Computed values

RPBE run on PbLi2GeS4 [I-42m] finished: cell parameter a = 6.572 Å, lattice constant c = 8.295 Å; vs observed: a = 6.522, c = 7.76 Å
revPBE+D3 run on CaO finished: static k value = 15; vs observed: static permittivity = 11.8 (283 K, dielectric measurement at 2 MHz)
G0W0 from PBE run on InO3H3 [R-3], r2SCAN-optimized structure finished: theoretical electronic band gap = 5.3 eV; vs observed: InO3H3 (Im-3): band gap = 5.15 eV
r²SCAN0 run on rhombohedral Bi2Se3 finished: theoretical electronic band gap = 1.8 eV; vs observed: band gap = 0.35 eV (rhombohedral alpha)